Crystal, Space group, Case, Theory, Remark, Result, measured
ordered AgCl₀.₅Br₀.₅, "P4/nmm, No. 129", -, PBE+D3, -, lowest optical-branch frequency at the BZ center (negative for an imaginary mode) 12.44 1/cm, -
ScCuSbCl, "R3m, No. 160", -, PET-OMat-S (machine-learned potential), doubtful: it includes the strain energy of another functional's geometry, ΔE_f -0.69 eV per atom, -
VMoCo₂P₄, "P6̄m2, No. 187", -, LDA, -, ΔE_f -0.79 eV per atom, -
Al₂LaBO₆, "R32, No. 155", -, PBEsol, -, ΔE_f -2.66 eV per atom, -
Nb2Al3C4, P63/mmc, -, SevenNet-l3i5 (machine-learned potential), without LO-TO splitting, ω_max(Γ) 860 1/cm, -
RbLi4La, P6/mmm, -2% uniaxial strain along [0001], MACE-MPA-0 (machine-learned potential), without LO-TO splitting, ω_max(Γ) 263 1/cm, -
polar orthorhombic hafnium(IV) oxide, "Pca2₁, No. 29", "+3% biaxial strain parallel to (001), zero out-of-plane strain", PET-OMat-S (machine-learned potential), -, E_strained − E_unstrained 23.37 meV per atom; mean in-plane stress σ_∥ (positive = tensile) 6.224 GPa, -
FePS₃ (iron thiophosphate), "C2/m, No. 12", -, rev-vdW-DF2, not the ground state, cell volume per atom 18.8 Å³/atom, volume = 19.57 Å³/atom (diffraction)
Nb₃TiCN₃, "P4/mmm, No. 123", +2% (001) biaxial strain, PBEsol, -, mean in-plane stress σ_∥ (positive = tensile) 12.37 GPa, -
PdPt3, Pm-3m, -, PBEsol, without LO-TO splitting, ω_max(Γ) 211 1/cm, -
Ti₂N₂O, "Cmc2₁, No. 36", "+1.5% biaxial strain parallel to (010), zero out-of-plane strain", AM05, -, calculated band-gap energy 1.99 eV, -
V2CrAu, P4/mmm, -, PBE, -, N(E) within ~0.2 eV of E_F 1.060 states/eV per atom; mean Fermi velocity ⟨v_F⟩ 2.684 10⁵ m/s, -
SnHfSr₂O₆, "Fm3̄m, No. 225", -, r²SCAN, -, electron band mass 0.36 m_0, -
TaHfSr₂O₆, "C2/m, No. 12", -, MACE-MPA-0 (machine-learned potential), -, lowest optical-branch frequency at the BZ center (negative for an imaginary mode) 48.94 1/cm, -
ordered Cd₀.₅Zn₀.₅S, "P3m1, No. 156", -, GLLB-SC, -, directionally averaged hole effective mass (harmonic mean) 0.486 m_0, -
AlGaInAs₃, "Cm, No. 8", -, r²SCAN, -, calculated band-gap energy 1.05 eV, -